DFT results

Compound, Space group, Case, Functional, Remark, Average volume per atom [Å3/atom], measured
MnCo7 intermetallic, "Pmm2, no. 25", -, MACE-MPA-0 (machine-learned potential), -, 10.9, -
titanium chromium germanide TiCr2Ge6, "C222, no. 21", -, DFT (r2SCAN), doubtful, 15.2, -
cesium potassium mercury antimonide CsK3Hg4Sb4, "P2/m, no. 10", "ε_[100] = +3%, uniaxial", PET-OMat-S (machine-learned potential), -, 38.6, -
O6SiSnZn2, "R3, no. 146", -, MACE-MPA-0 (machine-learned potential), -, 10.6, -
zinc blende gallium(III) nitride, -, -, r²SCAN+D3(BJ), -, 11.6, GaN (P63mc): volume 11.52 Å³/atom (diffraction)
bismuth selenide Bi2Se, "P-3m1, no. 164", -, PBE+D3(BJ), -, 30.2, -
HfTi3O8, Cmmm, -, DFT (PBEsol), -, 9.5, -
MoS2Se2W, "P-6m2, no. 187", -1% (0001) biaxial strain, PET-OMAD-S+D3(BJ) (machine-learned potential), -, 17.3, -
N2OTi2Zr, "I4mm, no. 107", -, DFT (PBEsol), -, 10.3, -
AgOSeV, "Pmm2, no. 25", -, DFT (PBEsol), -, 17.8, -
AsIn3P2, "I-4m2, no. 119", -, DFT (PBE), -, 27.3, -
Se, Pbam, -, PET-MAD-S 1.6 (machine-learned potential), -, 26.3, "Se (P21/c): volume 29.81 Å³/atom (299 K, diffraction)"
Pb2SSe, P4/mmm, +3% uniaxial strain along [001], BLYP, -, 31.2, -
BTO, "C2221, no. 20", "ε_[001] = +1%, uniaxial", PET-OMat-S (machine-learned potential), -, 13.9, unstrained BaTiO3 (R3m): volume 12.84 Å³/atom (diffraction)
A-type lutetia, "P-3m1, no. 164", -0.75% (0001) biaxial strain, LAK, -, 13.0, unstrained Lu2O3 (I213): volume 14.02 Å³/atom (diffraction)
AsNb2P2Ta, "Cm, no. 8", "ε_[100] = +2%, uniaxial", DFT (PBE), -, 16.7, -
O7Rb2Sb2V2, "P-3m1, no. 164", -, PBE+U, -, 21.1, -
SnO2, P6222, -, MACE-MPA-0 (machine-learned potential), -, 23.0, SnO2 (P42/mnm): volume 11.92 Å³/atom (diffraction)
IMgN3Zr2, "P4/mmm, no. 123", -, optB86b-vdW, -, 15.4, -
PtNiAl3 intermetallic, "P3m1, no. 156", -, DFT (r2SCAN), -, 14.8, -
vanadium chromium silicide VCrSi2, "P21, no. 4", -, DFT (PBEsol), -, 12.3, -
wurtzite gallium(III) phosphide, "P63mc, no. 186", -, MACE-MPA-0 (machine-learned potential), -, 21.0, GaP (F-43m): volume 20.24 Å³/atom (diffraction)
H4KN2Na, "Pm, no. 6", under 4.5 GPa pressure, DFT (LDA), doubtful: the cell isn't fully relaxed, 9.1, -
LiGaVS4, Imma, +3% biaxial strain in the (100) plane, DFT (PBEsol), -, 18.4, -
Al3NSb2, "P3m1, no. 156", -, SCAN, -, 22.3, -
TiNi2Ag, Fm-3m, -, MACE-MPA-0 (machine-learned potential), -, 13.7, -
Ge2MgO6Zn, "R3, no. 146", under 6 GPa pressure, SevenNet-l3i5 (machine-learned potential), -, 9.9, -
cubic PbTiO3, Pm-3m, started as Pm-3m, MACE-MPA-0 (machine-learned potential), -, 12.6, PbTiO3 (P4mm): volume 12.63 Å³/atom (diffraction)
GeSi, "P3m1, no. 156", "ε_[0001] = -2%, uniaxial", PET-OMAD-S (machine-learned potential), -, 21.0, -
GeO8Si3, "Pmmm, no. 47", under 10 GPa pressure, rigid-ion Morse (force field), -, 8.3, -
colquiriite-type CaCrF6Li, -, -, PET-OMat-S+D3(BJ) (machine-learned potential), -, 12.5, -
BiPb2TaO6, Fm-3m, -, DFT (PBE), -, 15.9, -